Calculated properties

compound  symmetry  system  lab value  functional  calculated energy band gap [eV]
Cd1 O4 Zn3  Amm2, orthorhombic  ε_biax = +0.5% in the (001) plane  Cd1 O4 Zn3 (alloy, P63mc): band gap 2.46 eV (film, near-band-edge luminescence)  PBE  0.23
NaLaZr2O6  Imm2  +2.4% biaxial strain in the (001) plane  -  HSE06@PBE  5.55